{"compound": "MgLu2TiO6", "space_group": "#14", "method": "SevenNet-l3i5 (machine-learned potential)", "Voigt–Reuss–Hill shear modulus [GPa]": 82.86, "VRH Young's modulus [GPa]": 213.1, "Poisson's ratio from the Hill-averaged bulk and shear moduli": 0.286, "longitudinal wave velocity of the polycrystalline aggregate [km s⁻¹]": 5.980, "S-wave velocity of the polycrystalline material [km s⁻¹]": 3.273, "Debye temperature from elastic constants [K]": 486.8}
{"compound": "FrHO", "space_group": "#36", "method": "r2SCAN", "Voigt–Reuss–Hill shear modulus [GPa]": 10.19, "VRH Young's modulus [GPa]": 26.14, "Poisson's ratio from the Hill-averaged bulk and shear moduli": 0.282, "longitudinal wave velocity of the polycrystalline aggregate [km s⁻¹]": 2.247, "S-wave velocity of the polycrystalline material [km s⁻¹]": 1.238, "Debye temperature from elastic constants [K]": 151.4}
{"compound": "TiVO4", "space_group": "#11", "method": "PBEsol", "Voigt–Reuss–Hill shear modulus [GPa]": 27.21, "VRH Young's modulus [GPa]": 72.26, "highest spin moment of any atom [μB]": 0.709, "Poisson's ratio from the Hill-averaged bulk and shear moduli": 0.328, "longitudinal wave velocity of the polycrystalline aggregate [km s⁻¹]": 6.122, "S-wave velocity of the polycrystalline material [km s⁻¹]": 3.098}
{"compound": "TaW5Mo", "space_group": "#42", "method": "MACE-MPA-0 (machine-learned potential)", "Voigt–Reuss–Hill shear modulus [GPa]": 132.4, "VRH Young's modulus [GPa]": 351.9, "Poisson's ratio from the Hill-averaged bulk and shear moduli": 0.329, "longitudinal wave velocity of the polycrystalline aggregate [km s⁻¹]": 5.466, "S-wave velocity of the polycrystalline material [km s⁻¹]": 2.757, "Debye temperature from elastic constants [K]": 363.0}
{"compound": "YClBr2", "space_group": "#12", "method": "rev-vdW-DF2", "Voigt–Reuss–Hill shear modulus [GPa]": 5.58, "VRH Young's modulus [GPa]": 14.37, "Poisson's ratio from the Hill-averaged bulk and shear moduli": 0.288}
{"compound": "CrAl4", "space_group": "#87", "method": "SevenNet-l3i5 (machine-learned potential)", "remark": "doubtful: it relaxed to a cell whose proportions differ from the given one's by over 8%", "Voigt–Reuss–Hill shear modulus [GPa]": 35.47, "VRH Young's modulus [GPa]": 96.49, "c11 [GPa]": 172.9, "c12 [GPa]": 91.38, "c13 [GPa]": 98.31, "c33 [GPa]": 126.2}
{"compound": "BaAu3In3", "space_group": "Pmmn", "method": "PBEsol", "remark": "doubtful: the differences between the cells may be largely numerical noise or rounding", "Voigt–Reuss–Hill shear modulus [GPa]": 23.89, "VRH Young's modulus [GPa]": 64.47}
{"compound": "AgAlTe2", "space_group": "I-42d", "method": "PBEsol", "Voigt–Reuss–Hill shear modulus [GPa]": 17.83, "VRH Young's modulus [GPa]": 47.86, "c11 [GPa]": 66.67, "c12 [GPa]": 42.54, "c13 [GPa]": 43.27, "c33 [GPa]": 63.45}
{"compound": "AgCu2Sn4", "space_group": "R-3m", "method": "PBEsol", "Voigt–Reuss–Hill shear modulus [GPa]": 25.32, "VRH Young's modulus [GPa]": 68.63, "c11 [GPa]": 109.3, "c12 [GPa]": 68.95, "c13 [GPa]": 57.89, "c33 [GPa]": 123.2}
{"compound": "Zr4PtSi", "space_group": "P4/mcc", "method": "PET-MAD-S 1.6 (machine-learned potential)", "Voigt–Reuss–Hill shear modulus [GPa]": 54.38, "VRH Young's modulus [GPa]": 141.1, "c11 [GPa]": 186.0, "c12 [GPa]": 92.72, "c13 [GPa]": 69.78, "c33 [GPa]": 209.2}
{"compound": "Zr3AuC", "space_group": "#63", "method": "MACE-MPA-0 (machine-learned potential)", "Voigt–Reuss–Hill shear modulus [GPa]": 55.18, "VRH Young's modulus [GPa]": 146.2, "Poisson's ratio from the Hill-averaged bulk and shear moduli": 0.325, "longitudinal wave velocity of the polycrystalline aggregate [km s⁻¹]": 4.911, "S-wave velocity of the polycrystalline material [km s⁻¹]": 2.501, "Debye temperature from elastic constants [K]": 317.4}
{"compound": "Pd4Pt2CoAl2", "space_group": "#8", "method": "PET-OMat-S (machine-learned potential)", "Voigt–Reuss–Hill shear modulus [GPa]": 50.75, "VRH Young's modulus [GPa]": 138.3, "max. Γ phonon freq. (computed cell) [cm^-1]": 320.9, "mixing energy relative to Pd6CoAl2 and Pt6CoAl2 in the Fmmm structure [meV per atom]": -8.772, "Poisson's ratio from the Hill-averaged bulk and shear moduli": 0.363, "longitudinal wave velocity of the polycrystalline aggregate [km s⁻¹]": 4.471}
{"compound": "RbKH2I4", "space_group": "#97", "method": "AM05", "Voigt–Reuss–Hill shear modulus [GPa]": 3.70, "VRH Young's modulus [GPa]": 9.51, "max. Γ phonon freq. (computed cell) [cm^-1]": 894.2, "Poisson's ratio from the Hill-averaged bulk and shear moduli": 0.285, "longitudinal wave velocity of the polycrystalline aggregate [km s⁻¹]": 1.890, "S-wave velocity of the polycrystalline material [km s⁻¹]": 1.037}
{"compound": "NbVO5", "space_group": "P21/m", "method": "CHGNet 0.3.0 (machine-learned potential)", "Voigt–Reuss–Hill shear modulus [GPa]": 25.58, "VRH Young's modulus [GPa]": 70.82, "Poisson's ratio from the Hill-averaged bulk and shear moduli": 0.384, "longitudinal wave velocity of the polycrystalline aggregate [km s⁻¹]": 5.943, "S-wave velocity of the polycrystalline material [km s⁻¹]": 2.576, "Debye temperature from elastic constants [K]": 361.4}
{"compound": "Pt2AgS3", "space_group": "#164", "method": "PET-OMat-S+D3(BJ) (machine-learned potential)", "Voigt–Reuss–Hill shear modulus [GPa]": 28.09, "VRH Young's modulus [GPa]": 75.42, "c11 [GPa]": 143.2, "c12 [GPa]": 63.36, "c13 [GPa]": 58.17, "c33 [GPa]": 91.93}
{"compound": "Mg2Zn3S2O3", "space_group": "P1", "method": "MACE-MPA-0+D3(BJ) (machine-learned potential)", "Voigt–Reuss–Hill shear modulus [GPa]": 27.11, "VRH Young's modulus [GPa]": 73.79, "max. Γ phonon freq. (computed cell) [cm^-1]": 497.0, "mixing energy relative to Mg2Zn3O5 and Mg2Zn3S5 in the C2 structure [meV per atom]": 55.00, "Poisson's ratio from the Hill-averaged bulk and shear moduli": 0.361, "longitudinal wave velocity of the polycrystalline aggregate [km s⁻¹]": 5.573}
{"compound": "Ni3Se4O10Cl2", "space_group": "C2/m", "method": "PBEsol", "remark": "not the ground state", "Voigt–Reuss–Hill shear modulus [GPa]": 27.55, "VRH Young's modulus [GPa]": 68.91, "highest spin moment of any atom [μB]": 1.547, "Poisson's ratio from the Hill-averaged bulk and shear moduli": 0.250}
{"compound": "Mg2GeO4", "space_group": "#55", "experimental value": "Mg2GeO4 (Pnma): longitudinal speed of sound 7.4 km/s (polycrystal, 98.3% dense, 293 K, ultrasonic); Mg2GeO4 (olivine structure, Pnma): transverse speed of sound 4.16 km/s (polycrystal, bulk density 4.038 g/cm3); Mg2GeO4 (spinel, Fd-3m): shear modulus 110 GPa (single crystal, 298 K)", "method": "MACE-MPA-0+D3(BJ) (machine-learned potential)", "Voigt–Reuss–Hill shear modulus [GPa]": 97.27, "VRH Young's modulus [GPa]": 231.5, "Poisson's ratio from the Hill-averaged bulk and shear moduli": 0.190, "longitudinal wave velocity of the polycrystalline aggregate [km s⁻¹]": 7.551, "S-wave velocity of the polycrystalline material [km s⁻¹]": 4.671, "Debye temperature from elastic constants [K]": 715.3}
{"compound": "NaLiTe", "space_group": "#189", "method": "SevenNet-0 (machine-learned potential)", "Voigt–Reuss–Hill shear modulus [GPa]": 10.53, "VRH Young's modulus [GPa]": 26.87, "c11 [GPa]": 33.02, "c12 [GPa]": 13.07, "c13 [GPa]": 12.01, "c33 [GPa]": 39.70}
{"compound": "Sr2Sc4SO7", "space_group": "#12", "method": "MACE-MPA-0 (machine-learned potential)", "Voigt–Reuss–Hill shear modulus [GPa]": 61.10, "VRH Young's modulus [GPa]": 156.0, "max. Γ phonon freq. (computed cell) [cm^-1]": 609.0, "mixing energy relative to SrSc2O4 and SrSc2S4 in the Cmcm structure [meV per atom]": 26.82, "Poisson's ratio from the Hill-averaged bulk and shear moduli": 0.276, "longitudinal wave velocity of the polycrystalline aggregate [km s⁻¹]": 6.796}
{"compound": "Na4In4As3P", "space_group": "#1", "method": "HSE06", "Voigt–Reuss–Hill shear modulus [GPa]": 15.24, "VRH Young's modulus [GPa]": 39.44, "mixing energy relative to NaInP and NaInAs in the C2/m structure [meV per atom]": 1.141, "Poisson's ratio from the Hill-averaged bulk and shear moduli": 0.294, "longitudinal wave velocity of the polycrystalline aggregate [km s⁻¹]": 3.530, "S-wave velocity of the polycrystalline material [km s⁻¹]": 1.906}
{"compound": "ScTiNi4AlGa", "space_group": "#44", "method": "SevenNet-0 (machine-learned potential)", "Voigt–Reuss–Hill shear modulus [GPa]": 37.40, "VRH Young's modulus [GPa]": 102.9, "max. Γ phonon freq. (computed cell) [cm^-1]": 328.8, "mixing energy relative to ScTiNi4Al2 and ScTiNi4Ga2 in the P-6m2 structure [meV per atom]": -1.172, "Poisson's ratio from the Hill-averaged bulk and shear moduli": 0.375, "longitudinal wave velocity of the polycrystalline aggregate [km s⁻¹]": 5.454}
{"compound": "LaTlSSe", "space_group": "#160", "method": "SevenNet-0 (machine-learned potential)", "Voigt–Reuss–Hill shear modulus [GPa]": 14.95, "VRH Young's modulus [GPa]": 39.26, "c11 [GPa]": 63.36, "c12 [GPa]": 27.29, "c13 [GPa]": 23.59, "c33 [GPa]": 44.80}
{"compound": "Sr2MnRh4Sb3", "space_group": "#115", "method": "MACE-MPA-0 (machine-learned potential)", "remark": "not the ground state", "Voigt–Reuss–Hill shear modulus [GPa]": 30.35, "VRH Young's modulus [GPa]": 81.31, "c11 [GPa]": 118.8, "c12 [GPa]": 48.34, "c13 [GPa]": 77.40, "c33 [GPa]": 129.2}
{"compound": "CaCu3AuAl8", "space_group": "#12", "method": "MACE-MPA-0 (machine-learned potential)", "Voigt–Reuss–Hill shear modulus [GPa]": 48.85, "VRH Young's modulus [GPa]": 126.2, "max. Γ phonon freq. (computed cell) [cm^-1]": 351.0, "Poisson's ratio from the Hill-averaged bulk and shear moduli": 0.292, "longitudinal wave velocity of the polycrystalline aggregate [km s⁻¹]": 5.708, "S-wave velocity of the polycrystalline material [km s⁻¹]": 3.093}
{"compound": "Mg4La2NdAg4", "space_group": "#71", "method": "PET-OMat-S (machine-learned potential)", "Voigt–Reuss–Hill shear modulus [GPa]": 11.97, "VRH Young's modulus [GPa]": 33.17, "max. Γ phonon freq. (computed cell) [cm^-1]": 252.8, "Poisson's ratio from the Hill-averaged bulk and shear moduli": 0.385, "longitudinal wave velocity of the polycrystalline aggregate [km s⁻¹]": 3.342, "S-wave velocity of the polycrystalline material [km s⁻¹]": 1.444}
{"compound": "YNbN2O", "space_group": "#26", "method": "HSE06", "Voigt–Reuss–Hill shear modulus [GPa]": 71.79, "VRH Young's modulus [GPa]": 190.1, "Poisson's ratio from the Hill-averaged bulk and shear moduli": 0.324, "longitudinal wave velocity of the polycrystalline aggregate [km s⁻¹]": 6.892, "S-wave velocity of the polycrystalline material [km s⁻¹]": 3.515, "Debye temperature from elastic constants [K]": 499.9}
{"compound": "CsRb3Au4O4", "space_group": "#44", "method": "HSE06", "Voigt–Reuss–Hill shear modulus [GPa]": 11.05, "VRH Young's modulus [GPa]": 29.11, "mixing energy relative to RbAuO and CsAuO in the I4/mmm structure [meV per atom]": 4.820, "Poisson's ratio from the Hill-averaged bulk and shear moduli": 0.317, "longitudinal wave velocity of the polycrystalline aggregate [km s⁻¹]": 2.472, "S-wave velocity of the polycrystalline material [km s⁻¹]": 1.281}
{"compound": "LaIrZn", "space_group": "#189", "method": "PET-OMat-S (machine-learned potential)", "Voigt–Reuss–Hill shear modulus [GPa]": 31.25, "VRH Young's modulus [GPa]": 84.21, "c11 [GPa]": 119.0, "c12 [GPa]": 65.78, "c13 [GPa]": 81.34, "c33 [GPa]": 143.8}
{"compound": "BeZn3Te2S2", "space_group": "Cmm2", "method": "PET-MAD-S 1.6 (machine-learned potential)", "Voigt–Reuss–Hill shear modulus [GPa]": 32.57, "VRH Young's modulus [GPa]": 83.13, "max. Γ phonon freq. (computed cell) [cm^-1]": 449.3, "mixing energy relative to BeZn3Te4 and BeZn3S4 in the P-43m structure [meV per atom]": 76.01, "Poisson's ratio from the Hill-averaged bulk and shear moduli": 0.276, "longitudinal wave velocity of the polycrystalline aggregate [km s⁻¹]": 4.653}
{"compound": "Na2TlAs", "space_group": "#11", "method": "PET-OMat-S (machine-learned potential)", "Voigt–Reuss–Hill shear modulus [GPa]": 8.34, "VRH Young's modulus [GPa]": 21.59, "Poisson's ratio from the Hill-averaged bulk and shear moduli": 0.294, "longitudinal wave velocity of the polycrystalline aggregate [km s⁻¹]": 2.407, "S-wave velocity of the polycrystalline material [km s⁻¹]": 1.300, "Debye temperature from elastic constants [K]": 143.3}
{"compound": "PdAu2Zn2", "space_group": "#166", "method": "PET-OMat-S (machine-learned potential)", "Voigt–Reuss–Hill shear modulus [GPa]": 28.22, "VRH Young's modulus [GPa]": 78.63, "c11 [GPa]": 196.6, "c12 [GPa]": 114.2, "c13 [GPa]": 92.67, "c33 [GPa]": 139.3}